## Cd₄TeSe₂S (space group #121)
hybrid DFT (HSE06) results
calculated energy gap: 1.56 eV

## Ga₃₂Al₁₅AsO₇₂ (space group #143)
hybrid DFT (HSE06) results
calculated energy gap: 3.29 eV

## Tl₂GeO₃ (space group #36)
DFT (r2SCAN) results
calculated energy gap: 2.81 eV

## SrZrGe₂O₇ (space group #5)
hybrid DFT (HSE06) results
calculated energy gap: 5.85 eV

## MgHgTe2 (space group P-4m2)
hybrid DFT (HSE06) results
calculated energy gap: 1.41 eV

## Zr₂MoO₄(PO₄)₂ (space group #60)
DD-r2SCANH with spin-orbit coupling results
calculated energy gap: 6.57 eV

## BiScO3 (space group R3c), start: r²SCAN
GW (G₀W₀@r2SCAN) results
calculated energy gap: 4.57 eV

## rocksalt TbSe
r2SCAN+rVV10 results
remark: 4f levels left out
calculated energy gap: 0.00 eV

## hexagonal close-packed Re
DFT (r2SCAN) results
calculated energy gap: 0.00 eV
expt.: band gap 0 eV (a metal, no gap)

## TlNd₃Te₂ (space group #12)
DFT (r2SCAN) results
remark: 4f levels left out
calculated energy gap: 0.00 eV

## Hf₂SiAs₃ (space group #115)
DFT (r2SCAN) results
calculated energy gap: 0.00 eV

## MoAl₅ (space group #182), nonmagnetic calculation
DFT (r2SCAN) results
calculated energy gap: 0.00 eV

## InAl3As4 (space group P-43m)
hybrid DFT (HSE06) results
calculated energy gap: 2.19 eV

## MgScAlO₄ (space group #160)
hybrid DFT (HSE06) results
calculated energy gap: 6.12 eV

## AgZn₂GaSe₄ (space group #121)
hybrid DFT (HSE06) results
calculated energy gap: 1.77 eV

## Sr₂YSbO₆ (space group #14)
hybrid DFT (HSE06) results
calculated energy gap: 5.78 eV